Simulation summary

DFT-PBEsol run on MgV2P2O10 (space group C2/m), neutral O vacancy defect (site 1 of 4), 30-atom cell (remark: doubtful) finished: max. atomic spin moment ms = 1.889 Bohr magnetons
DFT-PBEsol run on Rb4IrO4 (space group I4/m) (remark: not the ground state) finished: max. atomic spin moment ms = 1.285 Bohr magnetons
DFT-r2SCAN run on (100)-oriented Na3CoO2 surface (space group P42/mnm), 4.6 Å film finished: max. atomic spin moment ms = 1.737 Bohr magnetons
DFT-r2SCAN run on CaMnC2O6 (space group R-3) finished: max. atomic spin moment ms = 4.571 Bohr magnetons
DFT-PBEsol run on heterogenite (HCoO2) (space group R-3m), neutral H vacancy defect, 64-atom cell (remark: doubtful: the cell's symmetry or starting geometry may have kept it from a lower structure) finished: max. atomic spin moment ms = 0.097 Bohr magnetons
DFT-HSE06 run on (010)-oriented K2VCl3F surface (space group Immm), 4.9 Å film (remark: not the ground state) finished: max. atomic spin moment ms = 2.413 Bohr magnetons
DFT-r2SCAN run on Cs2MgMnCl6 (space group I4/mmm) finished: max. atomic spin moment ms = 4.591 Bohr magnetons
TASK run on LiFeTi2O6 (space group R3) (remark: not the ground state) finished: max. atomic spin moment ms = 4.240 Bohr magnetons
PBEsol+U run on HfVSn2O8 (space group Immm) finished: max. atomic spin moment ms = 1.022 Bohr magnetons, energy relative to the composition-weighted average of VSnO4 and HfSnO4 in their Cmmm forms = 20.26 meV per atom
HSE12s run on (010)-oriented WTi3O8 surface (space group Immm), 9.8 Å film finished: max. atomic spin moment ms = 0.644 Bohr magnetons
r2SCAN+rVV10 run on gamma-nickel orthosilicate, Pd atom occupying a Ni lattice site, 1 in 8 finished: max. atomic spin moment ms = 1.686 Bohr magnetons
DFT-r2SCAN run on Ba2UCuO6 (space group I4/m), S substituting for O (4-fold site), 1 in 18 finished: max. atomic spin moment ms = 0.642 Bohr magnetons
r2SCAN+D3(BJ)-ATM run on CuTi2O5 (space group C2/c) finished: max. atomic spin moment ms = 0.660 Bohr magnetons
DFT-HSE06 run on GdCuS2 (space group P21/c) finished: max. atomic spin moment ms = 7.018 Bohr magnetons
HISS run on (100)-oriented Cs2MoOBr5 surface (space group I4mm), 15.0 Å film finished: max. atomic spin moment ms = 0.506 Bohr magnetons
DFT-r2SCAN run on BaY2NiO5 (space group Immm) (remark: not the ground state) finished: max. atomic spin moment ms = 1.625 Bohr magnetons
DFT-PBEsol run on (100)-oriented potassium manganese chloride surface (space group P4/mbm), 3.4 Å film (remark: not the ground state) finished: max. atomic spin moment ms = 4.393 Bohr magnetons
DFT-HSE06 run on ordered HgS0.25Te0.75 (space group P-4m2), Ag atom occupying a Hg lattice site (next to 4 Te), 1 in 16 finished: max. atomic spin moment ms = 0.108 Bohr magnetons
HSE06+D3(BJ) run on TaPt2Se6 (space group P-3m1), vanadium atom occupying a Ta lattice site, 1 in 4 finished: max. atomic spin moment ms = 2.466 Bohr magnetons
r2SCAN-L run on double perovskite Ca2CoTeO6 finished: max. atomic spin moment ms = 2.626 Bohr magnetons; vs observed: ordered moment 2.37 μB (for Co, 2.2 K, neutron powder diffraction)
LC-ωPBE run on CaGa4O7 (space group C2/c), Ru atom occupying a Ga lattice site (site 2 of 2), 1 in 16 (remark: doubtful: differences from other cells or methods may come from unequal k-meshes, smearings or other settings) finished: max. atomic spin moment ms = 0.631 Bohr magnetons
MS0 run on Ba2Mn2As2O (space group C2/m) finished: max. atomic spin moment ms = 4.101 Bohr magnetons
HSE06+D3(BJ) run on O3-cobalt dioxide, 2D sheet, 2 layers finished: max. atomic spin moment ms = 1.083 Bohr magnetons
MGGAC run on Sr3ScCrO6 (space group R-3c) (remark: not the ground state) finished: max. atomic spin moment ms = 2.781 Bohr magnetons